DFT results

* Mo3S8W (Imm2): PBE+D3(BJ) E_f -0.99 eV per atom
* L10 AuCu: rev-vdW-DF2 (remark: without LO-TO splitting) maximum zone-center phonon frequency (no LO-TO splitting) 204 cm⁻¹
* IrMn (Pm-3m), on the lattice of IrAl: DFT (PBEsol) electronic DOS in a window of about ±0.2 eV centered on the Fermi energy 0.835 states/eV per atom, ⟨v_F⟩ 3.442 10⁵ m/s, spin polarization near the Fermi level 75.66 %, highest spin magnetic moment among all atomic sites 3.214 μB, directionally averaged bare plasma frequency 5.502 eV, direction-averaged ρλ 8.024 10⁻¹⁶ Ω m²
* Mo2TaW3 (Amm2), +4.5% shear strain between [100] and [001]: r2SCAN meta-GGA ⟨d_NN⟩ 2.682 Å, shortest bond length from W to its first coordination sphere 2.668 Å, d_max from W to its first coordination shell 3.211 Å
* MnZn3 (P4/mmm), +2.25% biaxial strain in the (100) plane: DFT (PBE) electronic DOS in a window of about ±0.4 eV centered on the Fermi energy 0.459 states/eV per atom, highest spin magnetic moment among all atomic sites 2.853 μB, energy relative to the unstrained structure 6.754 meV/atom, mean in-plane stress σ_∥ (positive = tensile) 3.618 GPa; vs experimental value: unstrained MnZn3 (α): ordered moment = 2.5 μB (for Mn, neutron diffraction)
* Ta3SbS10 (P4mm): DFT (PBE) D_calc 3.016 g/cm3, ⟨d_NN⟩ 2.335 Å, cell parameter a 6.454 Å, unit-cell parameter c 13.02 Å, mean Sb-site bond distance (CN = 5) 2.709 Å
* AgTa (P4/nmm), on the lattice of ZrAg: DFT (PBEsol) (remark: without LO-TO splitting) maximum zone-center phonon frequency (no LO-TO splitting) 142 cm⁻¹
* MnPtNi6 (Fm-3m): DFT (PBEsol) (remark: without LO-TO splitting) maximum zone-center phonon frequency (no LO-TO splitting) 293 cm⁻¹
* As3Ga7P4 (R3), +1% biaxial strain in the (0001) plane, other dimensions held: DFT (PBEsol) wavenumber of the lowest-lying optical phonon at the Brillouin zone centre (negative if imaginary) 85.81 cm⁻¹
* TaIrS4 (Pmn21), +1.6% biaxial strain in the (001) plane: PBE+D3(BJ) energy relative to the unstrained structure 6.153 meV/atom, mean in-plane stress σ_∥ (positive = tensile) 3.341 GPa
* Cl4K2Pd (P4/mmm): GW (G0W0 from PBE) calculated E_gap 3.85 eV; vs experimental value: optical gap = 1.83 eV (single crystal, 8 K, optical absorption)
* CoRuSi4 (P4/mmm), at 8 GPa: r2SCAN meta-GGA V/N 13.1 Å³/atom
* Laves phase Bi2Rb: r²SCAN+D4 V/N 36.9 Å³/atom
* delafossite CuO2Rh, +0.75% shear strain between [0001] and [1-100]: DFT (PBEsol) (remark: doubtful) orientationally averaged effective hole mass (harmonic average) 1.955 mₑ
* Cl2Cs2F4Si (I4/mmm): HSE06@PBE calculated E_gap 6.99 eV
* Al2AsInP2 (P3m1): DFT (PBE) cell parameter a 4.039 Å, unit-cell parameter c 9.968 Å, D_calc 3.603 g/cm3, ⟨d_NN⟩ 2.450 Å, shortest bond length from In to its first coordination sphere 2.574 Å, d_max from In to its first coordination shell 2.575 Å
* O4Ru (C2/c), +0.75% biaxial strain in the (100) plane: r²SCAN+D3(BJ) (remark: doubtful) orientationally averaged effective hole mass (harmonic average) 4.338 mₑ
* F12GaRb4V (P-3m1), -1.5% uniaxial strain along [0001]: r²SCAN+D3(BJ) (remark: doubtful) orientationally averaged effective hole mass (harmonic average) 6.522 mₑ
* SeTeZn2 (R3m): Stillinger-Weber (force field) K_0 78 GPa
* AlCuTe2 (R-3m): DFT (PBEsol) E_f -0.15 eV per atom
* CaH4O4Zn, nanosheet, -0.5% biaxial strain in its plane: DFT (PBE) conduction-band effective mass 0.62 mₑ
* Cd2SSe (P3m1): HSE06@PBE calculated direct band gap 1.441 eV
* NiO (P4/nmm): rev-vdW-DF2 D_calc 5.955 g/cm3, ⟨d_NN⟩ 1.901 Å, cell parameter a 3.716 Å, unit-cell parameter c 3.017 Å, mean Ni-site bond distance (CN = 4) 1.901 Å; vs experimental value: NiO (Fm-3m): density = 6.69 g/cm³ (293 K)
* CrNbF6 (I4/mmm), +3% biaxial strain in the (001) plane: MACE-MPA-0+D3(BJ) (machine-learned potential) energy relative to the unstrained structure 19.90 meV/atom, mean in-plane stress σ_∥ (positive = tensile) 5.067 GPa
* palladosilicide (Pd2Si), -3% biaxial strain in the (0001) plane: DFT-LDA electronic DOS in a window of about ±0.2 eV centered on the Fermi energy 0.222 states/eV per atom, energy relative to the unstrained structure 13.44 meV/atom, mean in-plane stress σ_∥ (positive = tensile) -5.550 GPa
* CuInLi2 (Fm-3m): PET-OMat-S (machine-learned potential) wavenumber of the lowest-lying optical phonon at the Brillouin zone centre (negative if imaginary) 84.66 cm⁻¹
* As2Ga3P (Cm), +2.4% uniaxial strain along [001]: PBE+D3(BJ) orientationally averaged effective hole mass (harmonic average) 0.130 mₑ, energy relative to the unstrained structure 3.813 meV/atom, stress along the uniaxial loading direction (positive for tension) 2.324 GPa
* wurtzite InN: DFT (PBEsol) V/N 15.5 Å³/atom; vs experimental value: volume = 15.39 Å³/atom (diffraction)
* AsF6Tl (R-3), on the lattice of KAsF6: r²SCAN+rVV10 conduction-band effective mass 0.96 mₑ
* O6Pb2SnTi (P4mm): DFT (PBEsol) orientationally averaged effective hole mass (harmonic average) 0.585 mₑ, VRH shear modulus G 55.55 GPa, modulus of elasticity (Hill average) 144.7 GPa, single-crystal elastic constant C11 264.2 GPa, single-crystal elastic constant C12 83.23 GPa
* O4ScTa (I-4m2): HSE06 hybrid DFT calculated E_gap 4.11 eV
* HfO6SrTi2 (R32): optB88-vdW net magnetization 0.15 Bohr magnetons per atom